DFT results

According to r2SCAN+U, the chromium vanadium oxide CrV₃O₇ (No. 2) has a bulk modulus B_0 of 209 GPa.
According to DFT-r2SCAN, PtAs2O6 (P-31m) has a bulk modulus B_0 of 173 GPa.
According to DFT-r2SCAN, suolunite (Ca₂Si₂O₅(OH)₂·H₂O) (No. 43) has a bulk modulus B_0 of 65 GPa.
At the DFT-r2SCAN level, BaPbLa₂Ni₂Ru₂O₁₂ (No. 148) shows a bulk modulus B_0 of 163 GPa.
According to r2SCAN+U, VO (Pmmn) has a bulk modulus B_0 of 180 GPa.
At the DFT-r2SCAN level, the ruthenium beryllium oxide Ru₃₅BeO₂ (No. 156) shows a bulk modulus B_0 of 328 GPa.
According to r2SCAN+U, La2Cu(SeO3)4 (P21/c) has a bulk modulus B_0 of 52 GPa.
At the DFT-r2SCAN level, the thorium cadmium aluminum arsenide Th₅CdAlAs₃ (No. 38) shows a bulk modulus B_0 of 90 GPa.
According to DFT-r2SCAN, the lithium mercury nickel oxide Li₄HgNiO₃ (No. 123) has a bulk modulus B_0 of 91 GPa.
According to DFT-r2SCAN, CaMnSiO₅ (No. 15) has a bulk modulus B_0 of 149 GPa.
In experiments on LaNiO3 (R-3c), the bulk modulus is 188 GPa (powder, room-temperature measurement). At the DFT-r2SCAN level, the lanthanum nickel oxide LaNiO₃ (No. 167) shows a bulk modulus B_0 of 186 GPa.
At the r2SCAN+U level, AgMnVSe4 (Imma) shows a bulk modulus B_0 of 62 GPa.
In experiments on Mg2SiO4 (Fd-3m), the bulk modulus is 184 GPa (γ (spinel)). At the DFT-r2SCAN level, Mg₂SiO₄ (No. 227) shows a bulk modulus B_0 of 191 GPa.
At the DFT-r2SCAN level, Co₃Ni₂PdCu₄ intermetallic (No. 123) shows a bulk modulus B_0 of 191 GPa.
According to r2SCAN+rVV10, the indium gallium phosphide In₇GaP₈ (No. 216) has a bulk modulus B_0 of 72 GPa.
According to DFT-r2SCAN, the strontium tin nitride SrSnN₂ (No. 166) has a bulk modulus B_0 of 142 GPa.